Fe9NiPtPd [Pm] was studied in PBEsol, where its net magnetic moment equals 2.11 μB/atom. Al6InN7 [R-3m] was studied in PBEsol, where its hole mass (harmonic mean over directions) equals 0.716 m_e. stannite-type copper zinc germanium sulfide was studied in PBEsol, where its volume equals 18.2 Å³/atom. Within PET-OMat-S (machine-learned potential), ordered InAs0.25Sb0.75 [P-43m] (remark: without LO-TO splitting) is found to have a highest zone-center phonon frequency of 180 cm-1. Within PET-OMat-S (machine-learned potential), Sr2GaTaO6 (strontium gallium tantalate) [Fm-3m] is found to have a volume of 12.7 Å³/atom. In experiments on Sr2GaTaO6 (I4/m), the volume is 12.27 Å³/atom (298 K, diffraction). Ag4AsF [R-3m] (P = 2.5 GPa) was studied in PBEsol, where its lattice constant a equals 4.712 Å, its lattice constant c equals 15.17 Å, its density equals 8.969 g/cm³, its mean distance to the nearest neighbour equals 2.443 Å, its shortest distance from As to its first shell of neighbours equals 2.591 Å and its longest distance from As to its first shell of neighbours equals 2.731 Å. Within PBEsol, Sc3AlN4 [C2/m] (-1.6% biaxial strain in the (001) plane) is found to have an energy relative to the unstrained cell of 8.381 meV/atom and a mean in-plane stress, positive in tension of -8.243 GPa. SrPb3 [Pm-3m] (-2% (001) biaxial strain) was studied in r²SCAN, where its calculated band gap equals 0.00 eV. As measured, unstrained SrPb3 (Pm-3m) has a band gap of 0 eV (a metal, no gap).